- elemental silicon-III, (001) surface, H-terminated 10.0 Å slab: rev-vdW-DF2 (remark: doubtful: it includes the strain energy of another functional's geometry) surface energy γ relative to the bulk crystal and gas-phase H2 0.218 J m-2
- ordered TiS1.5Se0.5 (P3m1, no. 156), neutral S-on-Se antisite (S_Se), 24 atoms/cell: LDA (remark: doubtful: the average over energy may be far from the value at the Fermi level itself, and can even change the other way) average DOS within approximately ±0.4 eV of the Fermi level 0.431 states/eV per atom
- hexagonal cadmium monosulfide, (11-20) surface, film thickness 4.1 Å: GGA-PBEsol electron affinity (EA) 3.79 eV [experiment: CdS (P63mc): electron affinity = 4.5 eV (n-type)]
- ordered Al0.25Ga0.75N (P3m1, no. 156), neutral Al vacancy (V_Al), 32 atoms/cell: GGA-PBEsol (remark: doubtful: the moment doesn't fit the electron count, so bands are partly filled on this k-mesh) net spin magnetic moment per cell 2.832 μB, maximum atom-resolved spin moment 0.483 μB
- Ag8S3O (F-43m, no. 216): HSEsol computed band gap 2.10 eV
- β-Ge3N4 (P63/m), (0001) surface, 7.7 Å film: HSE06@PBE IP 6.80 eV
- WMoS3Te (Pmn21, no. 31), free-standing 2D crystal, 1L nanosheet: PBE+D3(BJ) (remark: doubtful) electron affinity (EA) 4.31 eV
- HfSnS2Se2 (Pm, no. 6), neutral Hf self-interstitial (Hf_i), 24 atoms/cell: PBE+D3(BJ) largest atomic shift in the host crystal 0.404 Å
- PdPtSi2 (Pmn21), (100) surface, 7.2 Å film: r²SCAN (remark: doubtful: it includes the strain energy of another functional's geometry) surface energy 1.52 J m-2
- Ba5Si3 (P4/ncc, no. 130): SevenNet-0 (machine-learned potential) formation energy -0.42 eV atom⁻¹ [experiment: formation enthalpy = -339.2 kJ/mol (powder, Knudsen effusion vapour pressures)]
- LaB5C (P4mm, no. 99): GGA-PBE (remark: without LO-TO splitting) highest-frequency Γ mode without LO–TO splitting 1279 cm-1
- CoPdNi (P3m1, no. 156), (11-20) surface, film thickness 3.9 Å: GGA-PBE average DOS within approximately ±0.2 eV of the Fermi level 1.454 states/eV per atom, spin polarization ratio near the Fermi energy -74.40 %, maximum atom-resolved spin moment 2.041 μB